Computed values

KSr2Ni5Ge5 (space group Amm2) / r²SCAN+rVV10 / bulk modulus B: 44 GPa
MgZr12TlC6Te4 (space group P-6) / DFT (r2SCAN) / bulk modulus B: 126 GPa
LiAgSiS3 (space group P2_1/c) / r²SCAN+rVV10 / bulk modulus B: 40 GPa
NaCaGeTeSe2 (space group C2/m) / r²SCAN+rVV10 / bulk modulus B: 30 GPa
beta-Y2Si2O7 (space group C2/m) / r²SCAN+rVV10 / bulk modulus B: 149 GPa [measured: Y2Si2O7 (γ, P21/c): bulk modulus = 112 GPa (ceramic)]
Ta3Ru (space group P4/mmm) / DFT (r2SCAN) / bulk modulus B: 241 GPa
BaFeO2 (space group P4_2/mmc) / r²SCAN+U / bulk modulus B: 109 GPa
Mg13Ni4VO18 (space group C2) / r²SCAN+U / bulk modulus B: 177 GPa
Ti3Ru6AlSi2 (space group C2/m) / DFT (r2SCAN) / bulk modulus B: 252 GPa
WMoN4H4 (space group P-6m2) / r²SCAN+rVV10 / bulk modulus B: 100 GPa
PtSO4 (space group C2/c) / DFT (r2SCAN) / bulk modulus B: 26 GPa
MnRu2Ga3 (space group P4/nmm) / DFT (r2SCAN) / bulk modulus B: 176 GPa
CoIn2Sn (space group P4_2/mnm) / DFT (r2SCAN) / bulk modulus B: 65 GPa
Fe5B6 (space group Cmmm) / DFT (r2SCAN) / bulk modulus B: 237 GPa
HfPt3Ag2 (space group P4mm) / DFT (r2SCAN) / bulk modulus B: 178 GPa
Hf2Ni2Pd3Pt (space group Cm) / DFT (r2SCAN) / bulk modulus B: 205 GPa
LuNi4Sn (space group F-43m) / DFT (r2SCAN) / bulk modulus B: 159 GPa
LiAgGa2O4 (space group P-3m1) / DFT (r2SCAN) / bulk modulus B: 148 GPa
Hf8O15F2 (space group C2/c) / DFT (r2SCAN) / bulk modulus B: 184 GPa
NiMnO3 (space group C2/m) / r²SCAN+U / bulk modulus B: 129 GPa
Si19C20 (space group P31m) / DFT (r2SCAN) / bulk modulus B: 230 GPa
Hf2Ta2GaC3 (space group R-3m) / DFT (r2SCAN) / bulk modulus B: 213 GPa
ZrSi (space group I4_1/amd) / DFT (r2SCAN) / bulk modulus B: 149 GPa
YBiS3 (space group Pnma) / r²SCAN+rVV10 / bulk modulus B: 61 GPa
ThAl2 (space group I41/amd) / DFT (r2SCAN) / bulk modulus B: 93 GPa
Ti2TaSiB2 (space group Cmcm) / DFT (r2SCAN) / bulk modulus B: 219 GPa
Hf3Ta2C5 (space group Immm) / DFT (r2SCAN) / bulk modulus B: 284 GPa
B2 YRh (space group Pm-3m) / DFT (r2SCAN) / bulk modulus B: 117 GPa
t-LaVO4 / r²SCAN+U / bulk modulus B: 115 GPa [measured: LaVO4 (I41/amd): bulk modulus = 93 GPa (nanostructure, high-pressure XRD)]
ZrTaSi2PS (space group P2_1/m) / DFT (r2SCAN) / bulk modulus B: 137 GPa
Cr17FeSi36 (space group P4/mmm) / DFT (r2SCAN) / bulk modulus B: 211 GPa
In2Ge2O7 (space group P2_1/c) / r²SCAN+rVV10 / bulk modulus B: 137 GPa